Calculated properties

Q: What does PET-OMAD-S (machine-learned potential) give for B19 MoPt?
A: The formation enthalpy is -0.36 eV atom⁻¹.

Q: What does SOGGA give for Mn3 Nb2 V1 [No. 123] (remark: without LO-TO splitting)?
A: The highest Γ-point phonon frequency is 344 cm^-1.

Task: estimate the HSEsol result for Ag2 In3 [No. 164] (remark: without LO-TO splitting).
Answer: highest Γ-point phonon frequency 144 cm^-1

Q: What does PBEsol give for hexagonal Mn<sub>3</sub>Ge [No. 194] (-2.25% [0001] uniaxial strain)?
A: The density of electronic states g(E) within roughly 0.2 eV on either side of the Fermi level is 1.253 states/eV per atom, the spin polarization near the Fermi level is 53.49 %, the highest spin moment of any atom is 1.427 Bohr magnetons, the strain energy is 6.337 meV/atom and the applied uniaxial stress (σ > 0 for tension) is -8.034 GPa.
Measurements on unstrained Mn3Ge (hexagonal, breathing kagome, P63/mmc) find an ordered moment of 2.2 μB (for Mn, 10 K, polarized neutron diffraction).

Q: What does HSE06 give for Nb1 Pt1 Ta2 [No. 123]?
A: The computed E<sub>g</sub> is 0.00 eV.

Q: What does r²SCAN give for Bi1 Br5 I1 In1 K2 [No. 1]?
A: The lowest optical phonon frequency at Γ (imaginary shown as negative) is 32.17 cm^-1, the one-third of the trace of the high-frequency dielectric tensor is 4.263 and the mean long-wavelength refractive index is 2.065.

Q: What does AM05 give for Au2 Cu1 Sb1 Se4 [No. 121] (at p = 1 GPa)?
A: The density of electronic states g(E) within roughly 0.2 eV on either side of the Fermi level is 0.463 states/eV per atom.

Q: What does HSE06 give for Al1 As2 B1 [No. 115] ((001) biaxial strain, ε = -0.75%)?
A: The unit cell dimension a is 3.625 Å, the length of lattice vector c is 10.82 Å, the volumetric mass density is 4.384 g/cm3, the mean nearest-neighbor separation is 2.233 Å, the shortest B–neighbor distance in the first coordination shell is 2.145 Å and the distance from boron to the furthest atom in its first coordination sphere is 2.146 Å.

Q: What does AFQMC give for Ge3 N8 Pb1 Si2 [No. 160]?
A: The crystal binding energy relative to isolated atoms is 4.699 eV atom⁻¹.

Q: What does r²SCAN give for C1 F1 La1 N2 [No. 11]?
A: The unit cell dimension a is 5.399 Å, the cell parameter along the b axis is 3.984 Å, the length of lattice vector c is 6.475 Å, the volumetric mass density is 4.877 g/cm3, the mean nearest-neighbor separation is 1.702 Å and the ∠(a, c) of the conventional cell is 104.6 °.

Task: estimate the r2SCAN+SOC result for Ga4AlAs2Sb3 [Imm2] (remark: doubtful: it includes the strain energy of another functional's geometry).
Answer: formation enthalpy -0.32 eV atom⁻¹

Q: What does HSE06 give for Cl2 Fr2 I4 Mn1 [No. 139]?
A: The net magnetic moment μ is 0.33 μ_B/atom.

Task: estimate the evGW0@r2SCAN result for Si2 Sn1 [No. 119].
Answer: computed E<sub>g</sub> 0.71 eV

Q: What does r2SCAN+D3(BJ) give for Hf2 N2 Se1 [No. 194]?
A: The computed E<sub>g</sub> (direct) is 2.212 eV.

Task: estimate the AM05 result for Sc3Hf2AlRh6 [Immm] (-1.2% biaxial strain in the (010) plane).
Answer: computed E<sub>g</sub> 0.00 eV

Task: estimate the PBEsol result for Al2 In3 Sb1 Se6 [No. 12] (remark: without LO-TO splitting).
Answer: highest Γ-point phonon frequency 289 cm^-1